We ran r2SCAN meta-GGA on PtPd₂Se₃ (No. 135) and found that its shear modulus is 29 GPa and its Young's modulus is 79 GPa.
We ran r2SCAN+rVV10 on Mg₃CaLiN₃ (No. 160) and found that its shear modulus is 84 GPa and its Young's modulus is 201 GPa.
We ran r2SCAN+D4 on Fr₃SbTe₃ (No. 15) and found that its shear modulus is 6 GPa and its Young's modulus is 16 GPa.
When CO2 (R-3c) is calculated with DD-RSH-CAM, the calculated excess of the least direct gap over the band gap by DD-RSH-CAM is 0.11 eV.
We ran RPBE on a (001)-oriented surface of GaPt₄La (No. 65) and found that its adsorption energy of CH3 by RPBE is 0.47 eV.
When a (001)-oriented surface of SnLa₃CsTe₃ (No. 11) is calculated with r2SCAN+rVV10, the ionization energy is 1.02 eV.
We ran r2SCAN meta-GGA on a (0001)-oriented surface of Sn₂KRbO₃ (No. 166) and found that its ionization energy is 2.76 eV.
We ran r2SCANh on LaBa₃LiSi₂N₆ (No. 9) and found that its calculated band gap is 2.45 eV.
We ran r2SCAN meta-GGA on ZnAgLu₂ (No. 225) and found that its shear modulus is 38 GPa and its Young's modulus is 98 GPa.
We ran r2SCAN meta-GGA on Bi₂Ge₄O₁₁ (No. 84) and found that its energy of formation is -1.58 eV/atom.
When pyrochlore Mn₂Y₂O₇ is calculated with r2SCAN+U, the bulk modulus is 205 GPa.
We ran r2SCAN meta-GGA on VTiC₂ (No. 129) and found that its volume is 9.5 Å³/atom.
We ran r2SCAN meta-GGA on LaSbS3 (Pnma) and found that its volume is 25.1 Å³/atom.
When Tl2Ga2SiSe6 (I4/mcm) is calculated with HSE06 hybrid DFT, the calculated least direct gap is 2.23 eV.
When CuInZrS3 (Cmcm) is calculated with r2SCAN meta-GGA, the shear modulus is 24 GPa and the Young's modulus is 60 GPa.
When a (100)-oriented surface of AlNaGe₂P₄ (No. 7) is calculated with r2SCAN meta-GGA (remark: may be polar), the surface energy is 0.58 J/m2.
We ran HSE06 hybrid DFT on Na3Cu3As2S6 (I-43m) and found that its calculated least direct gap is 2.04 eV, its density is 2.48 g/cm³ and its energy above competing phases is 90 meV/atom.
We ran a hybrid's calculation of manganese's light (HSE06 ΔSCF on r2SCAN+U's structure, scaled to measurement) on MgSe (No. 194) and found that its energy of Mn²⁺'s emission is 1.83 eV.
We ran r2SCAN meta-GGA on VCa₂SbO₆ (No. 36) and found that its energy of formation is -2.72 eV/atom.
We ran r2SCAN meta-GGA on Sn₅Te₆ (No. 166) and found that its net moment is 0.00 μB/atom.
We ran HSE06, as a correction to r2SCAN+rVV10 on the (100) surface of CdZn3O4 (P21) and found that its ionisation energy by HSE06 is 6.71 eV and its electron affinity by HSE06 is 4.70 eV.
We ran r2SCAN meta-GGA on InSc₈Se₆S₆ (No. 164) and found that its shear modulus is 20 GPa and its Young's modulus is 48 GPa.
When WTa₄GeB₂ (No. 140) is calculated with r2SCAN meta-GGA, the shear modulus is 179 GPa and the Young's modulus is 438 GPa.
We ran DFT (PBEsol) on RuB (No. 187) and found that its bulk modulus is 333 GPa. Experimentally, it has a bulk modulus of 261 GPa (powder).